Calculated properties

Compound  Symmetry  Theory  B0 [GPa]  observed
monoclinic SnZnAg2Te3Se  Cm  GGA-PBEsol  49  -
orthorhombic AuPtBa2  Amm2  r²SCAN  40  -
Li2CaGeO4  I-42m  r²SCAN  93  -
CaNd6Se8  Fm-3m  r²SCAN  67  -
rhombohedral Ta3In2S6  R32  r²SCAN  34  -
Pr3InO  Pm-3m  r2SCAN+rVV10  80  -
Ba6ZrO8  Fm-3m  r²SCAN  80  -
ZnTe  F-43m  GGA-PBEsol  50  bulk modulus = 51 GPa
tetragonal Ga2SbP  I-42d  r2SCAN+rVV10  71  -
Tl2PtF6  P-3m1  r²SCAN  33  -
rhombohedral Co12DyB6  R-3m  r²SCAN  217  -
tetragonal Zn5Nd6  I4/mmm  GGA-PBEsol  55  -